Compound & Space group & System & Method & Remark & Result & measured \\
\hline
LiIrNiGa & F-43m, No. 216 & in the unit cell of MgIrNiGa & r²SCAN-L & - & DOS near E$_{F}$ (about ±0.2 eV) 0.398 states/eV per atom; avg. Fermi velocity v$_{F}$ 5.861 10⁵ m/s; maximum site-projected spin moment 0.005 μ_B & - \\
Mn2HfTeO8 & Cmmm & spins alternating (001) planes & optB86b-vdW+U & - & magnetic moment 0.0 μ_B/atom & - \\
cubic CdMoSr$_2$O$_6$ & No. 225 & at the lattice parameters of Sr$_2$UCdO$_6$ & M06-HF & - & computed E$_{g}$ 10.3 eV & - \\
BaCa2Zn2MgCd & R3m & - & PET-OMAD-S (machine-learned potential) & without LO-TO splitting & top zone-centre optical mode 226 cm-1 & - \\
Pd & - & -0.75% (111) biaxial strain & GFN1-xTB (tight binding) & - & mean atomic volume 16 Å3/atom & unstrained Pd (Fm-3m): volume 14.71 Å³/atom (diffraction) \\
Sc$_{3}$BiN & Pm-3m, No. 221 & - & HSE & without LO-TO splitting & top zone-centre optical mode 453 cm-1 & - \\
Ag$_{7}$Cd & Fm-3m, No. 225 & - & WC & doubtful: it includes the strain energy of another functional's geometry & E$_{f}$ 0.0 eV per atom & - \\
SrCuSeF & P4/nmm, No. 129 & - & PET-MAD-S 1.6 (machine-learned potential) & - & E$_{f}$ -2.3 eV per atom & - \\